LDA gives La2InGa3Al4 (No. 38) a heat of formation of -0.46 eV/atom.

r²SCAN predicts that LiLaTe2 (No. 166) has a heat of formation of -1.61 eV/atom.

SG4 gives MgCdZn3Te5 (R3m) a heat of formation of -0.41 eV/atom.

r²SCAN+D3(BJ) gives Sc2InGaS6 (No. 6) a heat of formation of -1.52 eV/atom.

PET-OMat-S (machine-learned potential) gives BeCdZn2Te4 (No. 8) a heat of formation of -0.42 eV/atom.

MS-PBEl predicts that Ag2Cu2TiS4 (No. 121) (remark: doubtful: it includes the strain energy of another functional's geometry) has a heat of formation of -0.49 eV/atom.

LDA gives In5As4Sb (No. 82) a heat of formation of -0.18 eV/atom.

MS1 gives CsAg2F3 (Immm) a heat of formation of -1.48 eV/atom.

In the lab, RuO2 (P42/mnm) shows a formation enthalpy of -305.1 kJ/mol (298 K, Kubaschewski thermochemical tables). RPA@r²SCAN gives RuO2 (No. 136) a heat of formation of -1.04 eV/atom.

rSCAN predicts that LiGaS2 (No. 115) has a heat of formation of -1.18 eV/atom.

LDA gives NaGaGeSe4 (No. 82) a heat of formation of -0.55 eV/atom.

rSCAN gives Be5Ti (No. 191) a heat of formation of -0.23 eV/atom.